Simulation summary

## Au<sub>4</sub>SnGeSb<sub>2</sub> in P2/m
r²SCAN+SOC results
computed electronic band gap: 0.0 eV

## RbCrVCl<sub>6</sub> in P-31c, under biaxial strain of +0.5% in the (0001) plane
HSE06 hybrid DFT results
computed electronic band gap: 2.1 eV

## Pb<sub>7</sub>Se<sub>6</sub>Te in C2/m
HSE06 hybrid DFT results
computed electronic band gap: 0.9 eV

## NdSBr in P4/nmm
HSE06+SOC results
computed electronic band gap: 1.5 eV

## C<sub>2</sub>H<sub>7</sub>NS in Cc, pressurized to 4.5 GPa
HSE06+D3 results
computed electronic band gap: 5.2 eV

## VN<sub>4</sub> in P-1
HSE06 hybrid DFT results
remark: not the ground state
computed electronic band gap: 0.0 eV

## MnCoZn<sub>4</sub> in Immm
PBEsol+DMFT results
computed electronic band gap: 0.0 eV

## Kr in Im-3m, pressurized to 2 GPa
HSE06+D3 results
computed electronic band gap: 8.8 eV
experiment: Kr (Fm-3m) at ambient pressure: optical gap 10.17 eV (n=1 exciton in vacuum-ultraviolet absorption)

## HfTiSe4 in C2/c
HSEsol results
remark: doubtful: the cells may differ in a second way, such as a distortion that only some of them made, so their differences needn't come from the stated change
computed electronic band gap: 0.5 eV

## Mn<sub>6</sub>O in P-31m, ε_[11-20] = -1.5%, uniaxial
PBEsol+DMFT results
computed electronic band gap: 0.0 eV

## W2CoAg4Cu in P4/mmm, on the lattice of W2CoPt4Cu
PBEsol+DMFT results
computed electronic band gap: 0.0 eV

## Zr2PtPdGa2 in P-6m2
HSE06 hybrid DFT results
computed electronic band gap: 0.0 eV